DFT results

[r2SCAN] Mg3ZnS2Te2 in Pmm2: ΔEf = -1.15 eV/atom
[HSE06] Pt3Au in Pm-3m (remark: doubtful: it includes the strain energy of another functional's geometry): ΔEf = 0.02 eV/atom
[r2SCAN+D3(BJ)] InBiSe2 in R-3m: ΔEf = -0.43 eV/atom
[PBEsol] ZrSnS2Se2 in Cc: ΔEf = -0.88 eV/atom
[LDA] IrGe in P63/mmc (remark: doubtful: it includes the strain energy of another functional's geometry): ΔEf = -0.17 eV/atom [experiment: IrGe (Pnma): formation enthalpy -0.343 eV per atom (by direct synthesis calorimetry)]
[PBEsol] CdY3Al2 in P4/mmm: ΔEf = -0.42 eV/atom
[HSE06] Sr4GeSi3 in Pmm2: ΔEf = -0.52 eV/atom
[PET-OMat-S (machine-learned potential)] Pt2Pd2SiGe in P4/nmm, periodic 2/2 multilayer: ΔEf = -0.54 eV/atom